Simulation summary

GGA-PBEsol run on P2 S8 Zn3 (P-4n2, No. 118) finished: computed band gap = 2.20 eV; vs experimental value: band gap = 3.12 eV (optical)